Calculated properties

Al₄Cu₄P₁₂Se₄Si₇ in P-4 by HSE06 -> volume 19 Å3/atom
Al₂F₂O₄Si in P4₂/mnm by r2SCAN -> volume 9 Å3/atom [lab value: Al2F2O4Si (Pnma): volume = 9.55 Å³/atom (293 K, diffraction)]
In₃S₃Tl in Pnnm by r2SCAN+rVV10 -> volume 26 Å3/atom
Cl₆MgN₂Zr₃ in P3m1 by vdW-DF-cx -> volume 20 Å3/atom
Li₂S₃Si in Cmc2₁ by r2SCAN -> volume 20 Å3/atom
ScInMoO6 in Pbcn by r2SCANh -> volume 12 Å3/atom
MoO₄Pb₂ in P2₁/c by r2SCAN+U -> volume 16 Å3/atom
chalcopyrite magnesium silicon phosphide in I-42d by r2SCAN+rVV10 -> volume 21 Å3/atom [lab value: volume = 20.65 Å³/atom (diffraction)]
BaIn4Se7 in Pmn21 by r2SCAN -> volume 31 Å3/atom
MgO₁₀Ta₂Ti₂ in P4₂/mnm by HSE06 -> volume 11 Å3/atom
Li2Ba3Zr(PO4)4 in P-3 by PBEsol -> volume 14 Å3/atom
Li5Ag4Sb3 in I-4m2 by r2SCAN -> volume 18 Å3/atom
La₂Se₄Sr in I-42d by HSE06 -> volume 27 Å3/atom
Pb3Se2S in P-3m1 by r2SCAN+rVV10 -> volume 28 Å3/atom
Al₆Ba₂SnTe₁₂ in C2 by r2SCAN -> volume 35 Å3/atom
Ca4Dy2NiAl2O11 in Immm by r2SCAN -> volume 12 Å3/atom